First-principles data

GGA-PBEsol predicts that lead aluminum zirconium oxide (PbAl₂ZrO₆) (No. 121) (external pressure of 10 GPa) has a calculated minimum direct energy gap of 2.743 eV.
PET-MAD-S 1.6 (machine-learned potential) predicts that WTiO4 (Cmmm) has a V/N of 10.8 Å³ per atom.
r²SCAN+D3(BJ) gives rock salt ZnO (No. 225) a V/N of 9.6 Å³ per atom. Experimentally, ZnO (P63mc) has a volume of 11.80 Å³/atom (diffraction).
GGA-PBEsol predicts that Nb8Ni2SnSi (P422) (+0.75% biaxial strain in the (110) plane) has a (110) out-of-plane strain of -0.604 %.
GGA-PBE predicts that Cr₂OTeI₂ (No. 25) (remark: doubtful: it includes the strain energy of another functional's geometry) has a formation enthalpy of -0.46 eV/atom.
MACE-MPA-0 (machine-learned potential) gives scandium yttrium oxide (ScY₃O₆) (No. 164) a V/N of 15.0 Å³ per atom.
DFT-LDA gives lutetium bismuth titanium oxide (LuBiTi₂O₆) (No. 123) (external pressure of 2 GPa) a density of states within about 0.2 eV of the Fermi energy of 0.584 states/eV per atom.
GGA-PBEsol predicts that lutetium gadolinium telluride (LuGdTe₂) (No. 166) has a formation enthalpy of -1.32 eV/atom.
MACE-MPA-0 (machine-learned potential) gives calcium cadmium mercury sulfide (CaCdHg₆S₈) (No. 111) a Voigt–Reuss–Hill shear modulus of 12.44 GPa, an aggregate Young's modulus Y (VRH) of 34.26 GPa, an elastic stiffness constant C11 of 55.34 GPa, an elastic stiffness constant C12 of 42.03 GPa, an elastic stiffness constant C13 of 41.85 GPa and an elastic stiffness constant C33 of 56.23 GPa.
DFT-LDA gives Ta3Nb2VN6 (P3) (-1.2% biaxial strain in the (0001) plane) a density of states within about 0.4 eV of the Fermi energy of 0.160 states/eV per atom.
HSE predicts that GaAlNAs (P3m1) (on the lattice of GaAlNP) has a calculated VBM–CBM gap of 0.00 eV.
GGA-PBEsol gives indium gallium zinc oxide (InGaZnO₄) (No. 160) (under biaxial strain of -1.2% in the (0001) plane) a (0001) out-of-plane strain of 1.154 %.
GGA-PBE gives barium manganese vanadium oxide (Ba₂MnVO₆) (No. 25) (remark: doubtful: it includes the strain energy of another functional's geometry) a formation enthalpy of -2.59 eV/atom.
GGA-PBE gives tungsten oxide (WO₃) (No. 113) (under biaxial strain of -1.2% in the (001) plane) (remark: doubtful) a hole effective mass (harmonic mean over directions) of 1.670 m0.
GGA-PBE predicts that aluminum antimonide (AlSb) (at the lattice parameters of GaSb) has a ν_VRH of 0.263, a longitudinal wave speed c_L in a polycrystal of 4.673 km/s, a transverse acoustic velocity v_T in polycrystalline form of 2.649 km/s and a θ_D from elastic constants of 282.2 K. As measured, unstrained AlSb (F-43m) has a longitudinal speed of sound of 4.85 km/s (298 K), a transverse speed of sound of 2.84 km/s and a Debye temperature of 292 K (referred to 0 K). As measured, unstrained AlSb (zincblende, F-43m) has a Poisson's ratio of 0.33.
GGA-PBE predicts that SiGe (No. 51) (uniaxial strain ∥ [001]: -2.4%) has a lowest optical-branch frequency at the BZ center (negative for an imaginary mode) of 96.61 cm^-1.
LAK predicts that SnSeTe (No. 186) (at the lattice parameters of MoSeTe) (remark: doubtful) has a density of states within about 0.2 eV of the Fermi energy of 0.527 states/eV per atom.
GGA-PBEsol predicts that molybdenum tungsten nitride (MoW₂N₃) (No. 190) (remark: doubtful: the cell's symmetry or starting geometry may have kept it from a lower structure) has a density of states within about 0.4 eV of the Fermi energy of 0.540 states/eV per atom.
rev-vdW-DF2 predicts that NbRuCoAg intermetallic (No. 47) has a density of states within about 0.2 eV of the Fermi energy of 0.697 states/eV per atom, a mean carrier speed at the Fermi energy of 2.759 10⁵ m/s, an electron spin polarization in an energy window around E_F of -62.33 % and a largest local spin magnetic moment μ_spin of 0.748 Bohr magnetons.
HSE06@PBE predicts that KNaGa2O4 (P1) has a calculated VBM–CBM gap of 4.68 eV.
GGA-PBE predicts that cuprite Cu₂O has a Voigt–Reuss–Hill shear modulus of 8.06 GPa, an aggregate Young's modulus Y (VRH) of 23.60 GPa, an elastic stiffness constant C44 of 7.46 GPa, a transverse acoustic velocity v_T in polycrystalline form of 1.165 km/s and a θ_D from elastic constants of 166.9 K. When it is measured, the shear modulus is 10.35 GPa (cuprite), the Young's modulus is 30.1 GPa, the C44 is 10.9 GPa (4 K, ultrasonic pulse echo) and the Debye temperature is 182 K (298 K, from Debye-Waller factor, using heavy-atom mass only, X-ray diffraction).
revTPSS predicts that MoHg7 (Fm-3m) (remark: doubtful: it includes the strain energy of another functional's geometry) has a formation enthalpy of 0.21 eV/atom.
PBE+D3(BJ) gives Mo₂Se₃Te (No. 156) (under biaxial strain of -1% in the (0001) plane) a lattice constant a of 3.298 Å, a unit-cell edge length c of 13.02 Å, a volumetric mass density of 7.534 g/cm³, a mean NN distance of 2.556 Å, a smallest first-neighbour distance of selenium of 2.521 Å and a maximum first-shell bond length around selenium of 2.533 Å.
GGA-PBEsol gives InAl4P5 (R3m) a formation enthalpy of -0.48 eV/atom.